Calculated properties

Zr4TiBi3 (Cmcm); DFT-PBE; average volume per atom: 23.4 Å³/atom
Li$_{2}$MgTiO$_{4}$ (P4/nmm); r2SCAN, harmonic; lowest zone-centre optical mode frequency calculated with r2SCAN (negative if imaginary): -55 cm-1; r2SCAN wavenumber of the highest optical mode at Γ excluding the non-analytical term: 796 cm-1; r2SCAN minimum phonon frequency ω$_{min}$ over cell-doubling modes (< 0 if imaginary): -57 cm-1; most negative vibrational frequency with the r2SCAN meta-GGA (0 if all frequencies are real): -57 cm-1; phonon cutoff frequency from r2SCAN: 882 cm-1
K6C2O7 (R-3); the learned potential PET-MAD, at its own relaxed structure and not DFT's; MLIP-relaxed volume: 17.69 Å³/atom; formation energy after relaxation with a machine-learned potential only: -1.729 eV/atom; ML-predicted energy above hull at the ML-relaxed geometry: 46 meV/atom
LiBeMoO3 (Pc); r2SCAN+U; E$_{f}$: -2.29 eV/atom
Dy$_{4}$Ni$_{2}$InGe$_{4}$ (C2/m); DFT-PBE; mass per unit volume: 8.84 g cm⁻³; energy relative to the most stable decomposition products: -18 meV/atom; DOS at the Fermi level: 0.32 per eV per atom
Ba$_{6}$EuTe$_{7}$ (R-3); DFT-PBE; average volume per atom: 42.8 Å³/atom
Gd$_{5}$Au$_{10}$Cd$_{3}$In$_{2}$ (I4/mmm); DFT-r2SCAN; G: 18.4 GPa; Young's modulus of elasticity: 52 GPa
Ca$_{3}$Mn$_{2}$P$_{2}$F$_{4}$ (I4/mmm), transition: Néel; DFT-r2SCAN; energy of the spin-disordered state relative to the magnetically ordered state: 219 meV per spin; local magnetic moment size in the magnetically disordered state relative to the ordered state: 100 %; change in pressure from ordered to disordered local moments: 0.4 GPa
Lu$_{2}$Ag$_{2}$CdS$_{5}$ (C2/m); DFT-r2SCAN; mass per unit volume: 6.74 g cm⁻³; energy relative to the most stable decomposition products: 57 meV/atom; energy of cohesion: 4.35 eV/atom
MnSnF$_{4}$ (I4$_{1}$md); PBE+U; net magnetization: 0.00 Bohr magnetons per atom
CsCaAu3Bi2 (P-3m1); r2SCAN+rVV10; average volume per atom: 36.8 Å³/atom
CuZnFe4O8 (R3m); DFT-r2SCAN; mass per unit volume: 5.42 g cm⁻³; energy relative to the most stable decomposition products: 48 meV/atom; energy of cohesion: 4.84 eV/atom; DOS at the Fermi level: 0.20 per eV per atom
Ba3TiS5 (P63/mcm); r2SCAN+rVV10; E$_{f}$: -2.07 eV/atom
Ca$_{2}$CrO$_{4}$ (Pnma); r2SCAN+U; E$_{f}$: -2.86 eV/atom
Li2CoS2 (P-4m2); DFT-r2SCAN; E$_{f}$: -0.99 eV/atom
Na2ZrSnS4 (C2/c); DFT-r2SCAN; E$_{f}$: -1.38 eV/atom
CoRh (P4/mmm); DFT-r2SCAN; highest magnetic moment on any atom: 2.25 Bohr magnetons; saturation magnetization: 1.39 T; magnitude of the spin polarization at the Fermi level: 54 %; energy by which FM order is favored over the best competing order: 43 meV per magnetic atom
AgHg$_{2}$GaF$_{6}$ (P-1); DFT-HSE06; calculated electronic band gap: 2.73 eV
zabuyelite (Li$_{2}$CO$_{3}$); DFT-HSE06; E$_{f}$: -1.98 eV/atom; vs lab value: formation enthalpy -2.0996 eV/atom (monoclinic, 298 K)
Sr2HoWO6 (C2/m); r2SCAN+U; average volume per atom: 13.9 Å³/atom
Rb$_{2}$CuMoCl$_{6}$ (P-3m1); r2SCAN+U; E$_{f}$: -1.56 eV/atom
cubic double perovskite Sr$_{2}$NiIrO$_{6}$; DFT-r2SCAN; net magnetization: 0.50 Bohr magnetons per atom
BeFeF$_{5}$ (C2/c); r2SCAN+U; energy relative to the most stable decomposition products: 18 meV/atom
La$_{4}$Ni$_{4}$O$_{11}$ (C2/c); r2SCAN+U; highest magnetic moment on any atom: 1.49 Bohr magnetons; saturation magnetization: 0.20 T; magnitude of the spin polarization at the Fermi level: 100 %; energy by which FM order is favored over the best competing order: 50 meV per magnetic atom
BaCuNiO$_{3}$ (P-1); DFT-r2SCAN (remark: the magnetic order is undecided); highest magnetic moment on any atom: 0.72 Bohr magnetons; saturation magnetization: 0.00 T; magnitude of the spin polarization at the Fermi level: 81 %; energy by which FM order is favored over the best competing order: -0.5 meV per magnetic atom
ScTiPb (I4/mmm); DFT-PBE; net magnetization: 0.47 Bohr magnetons per atom
Ca$_{5}$Mn$_{2}$O$_{7}$ (P-1); r2SCAN+U; average volume per atom: 12.9 Å³/atom
hexagonal FeSe; r2SCAN+rVV10; average volume per atom: 17.4 Å³/atom; vs lab value: volume 17.06 Å³/atom (diffraction)
Y$_{13}$Ni$_{6}$ (Im-3); DFT-r2SCAN; highest magnetic moment on any atom: 0.73 Bohr magnetons; saturation magnetization: 0.05 T; magnitude of the spin polarization at the Fermi level: 43 %; energy by which FM order is favored over the best competing order: 29 meV per magnetic atom
Er2Ti2ReSi3 (I4/m); DFT-r2SCAN (remark: 4f moments left out); net magnetization: 0.00 Bohr magnetons per atom
Ta4VSb4 (I4/m); DFT-r2SCAN; bulk modulus B$_{0}$: 94 GPa
Tm$_{4}$Nb$_{2}$O$_{11}$ (P-1); DFT-PBE; E$_{f}$: -3.27 eV/atom